DFT results

O6Pb2SnTi [Fm-3m, No. 225] by r2SCAN meta-GGA → directionally averaged hole effective mass (harmonic mean) 0.568 m_0
GaO6SbSr2 [Fm-3m, No. 225], under biaxial strain of +2% in the (110) plane by DFT (PBE) (remark: doubtful) → directionally averaged hole effective mass (harmonic mean) 1.007 m_0
S3Sb4Se3 [Pmn2_1, No. 31], under biaxial strain of -0.8% in the (010) plane by PBE+D3(BJ) → directionally averaged hole effective mass (harmonic mean) 1.400 m_0, strain-induced change in total energy 0.881 meV atom⁻¹, average of the two in-plane principal stresses (tension taken as positive) -0.689 GPa
GeSi5 [Pmma, No. 51], -2.4% [010] uniaxial strain, lateral dimensions fixed by r2SCAN meta-GGA → directionally averaged hole effective mass (harmonic mean) 0.206 m_0, strain-induced change in total energy 7.436 meV atom⁻¹, uniaxial stress (tension positive) -4.891 GPa
zinc blende aluminum phosphide by PW91 → directionally averaged hole effective mass (harmonic mean) 0.345 m_0
AgInMo2O8 [I-4], at 20 GPa by DFT (PBE) (remark: doubtful) → directionally averaged hole effective mass (harmonic mean) 8.001 m_0
MnSiO3 [R3c], at 2.5 GPa by DFT (PBEsol) (remark: doubtful) → directionally averaged hole effective mass (harmonic mean) 3.082 m_0
O8Si3Ti [P3m1, No. 156] by r2SCAN+rVV10 → directionally averaged hole effective mass (harmonic mean) 1.489 m_0
O6PbSrZr2 [P4/mmm, No. 123] by SCAN (remark: doubtful) → directionally averaged hole effective mass (harmonic mean) 1.509 m_0
AlLa2LuO6 [C2/m, No. 12], uniaxial strain ∥ [001]: +0.8% by r2SCAN meta-GGA → directionally averaged hole effective mass (harmonic mean) 1.361 m_0, strain-induced change in total energy 0.622 meV atom⁻¹, uniaxial stress (tension positive) 2.128 GPa
Ge2Sc2Te5 [P-3m1, No. 164] by optB88-vdW → directionally averaged hole effective mass (harmonic mean) 0.748 m_0
As2Ga5P2Sb [I-4m2, No. 119] by DFT-LDA → directionally averaged hole effective mass (harmonic mean) 0.109 m_0, G_Hill 45.41 GPa, aggregate Young's modulus Y (VRH) 113.4 GPa, elastic stiffness constant C11 145.7 GPa, elastic stiffness constant C12 26.65 GPa
Bi4O4SeTe [C2/m, No. 12] by r2SCAN meta-GGA → directionally averaged hole effective mass (harmonic mean) 0.392 m_0
HfO6Pb2Sn [P4/mmm, No. 123], external pressure of 15 GPa by r2SCAN meta-GGA → directionally averaged hole effective mass (harmonic mean) 0.491 m_0
wurtzite magnesium telluride by revPBE → directionally averaged hole effective mass (harmonic mean) 0.484 m_0
Cd2Pb2S3Se [P3m1, No. 156] by rev-vdW-DF2 → directionally averaged hole effective mass (harmonic mean) 0.895 m_0
Hg2Te3Zn [C2, No. 5], +2% (001) biaxial strain, out-of-plane dimension fixed by GLLB-SC (remark: doubtful) → directionally averaged hole effective mass (harmonic mean) 0.530 m_0
WMo3S7Te [P3m1] by DFT-LDA → directionally averaged hole effective mass (harmonic mean) 1.028 m_0
In5N6Sc [P31m, No. 157] by r2SCAN+D3(BJ)-ATM → directionally averaged hole effective mass (harmonic mean) 0.430 m_0
O8Ti3V [Cm, No. 8] by DFT (PBE) (remark: doubtful) → directionally averaged hole effective mass (harmonic mean) 4.626 m_0
Sr4ZrTi3O12 [Pmmm], +0.5% biaxial strain in the (010) plane by r2SCAN meta-GGA (remark: doubtful) → directionally averaged hole effective mass (harmonic mean) 1.268 m_0
LiMnO2 (lithium manganese(III) oxide) [Fddd, No. 70], under biaxial strain of -1.5% in the (001) plane by DFT (PBEsol) → directionally averaged hole effective mass (harmonic mean) 2.047 m_0, max. atomic spin moment m_s 3.411 μ_B, strain-induced change in total energy 3.910 meV atom⁻¹, average of the two in-plane principal stresses (tension taken as positive) -4.520 GPa [measured: unstrained LiMnO2 (Pmmn): ordered moment = 3.69 μB (for Mn, 11 K, neutron powder diffraction)]
Ge3In2Li2O12Si [P1, No. 1] by RPBE → directionally averaged hole effective mass (harmonic mean) 2.836 m_0
C2GaNb [P6_3mc, No. 186], under biaxial strain of +3% in the (11-20) plane by WC (remark: doubtful: the gap is so narrow that the bands may be inverted) → directionally averaged hole effective mass (harmonic mean) 0.823 m_0
pyrochlore lanthanum zirconate, uniaxial strain ∥ [001]: +4.5% by DFT (PBE) → directionally averaged hole effective mass (harmonic mean) 0.819 m_0, strain-induced change in total energy 18.50 meV atom⁻¹, uniaxial stress (tension positive) 9.237 GPa
AlN2Sc [P3m1, No. 156] by LAK → directionally averaged hole effective mass (harmonic mean) 3.024 m_0
Ba2LaNbO6 [C2/m, No. 12], under biaxial strain of -0.75% in the (010) plane by AM05 (remark: doubtful) → directionally averaged hole effective mass (harmonic mean) 1.599 m_0
BiBr3 (bismuth bromide) [P6_322, No. 182], under biaxial strain of -4.5% in the (0001) plane by r2SCAN+D3(BJ) → directionally averaged hole effective mass (harmonic mean) 1.752 m_0, strain-induced change in total energy 18.47 meV atom⁻¹, average of the two in-plane principal stresses (tension taken as positive) -2.086 GPa
Ca3I8Sn [P3m1, No. 156], under biaxial strain of +1% in the (0001) plane by DFT-LDA (remark: doubtful) → directionally averaged hole effective mass (harmonic mean) 1.970 m_0
CdMg2O6Zn3 [P3m1, No. 156], +3% (0001) biaxial strain, out-of-plane dimension fixed by DFT (PBE) → directionally averaged hole effective mass (harmonic mean) 0.752 m_0, strain-induced change in total energy 17.03 meV atom⁻¹, average of the two in-plane principal stresses (tension taken as positive) 6.806 GPa
Pb4S2SeTe [R3m, No. 160] by r2SCAN meta-GGA (remark: doubtful) → directionally averaged hole effective mass (harmonic mean) 0.157 m_0
BaCaO6Zr2 [Amm2, No. 38] by r2SCAN meta-GGA (remark: doubtful) → directionally averaged hole effective mass (harmonic mean) 1.804 m_0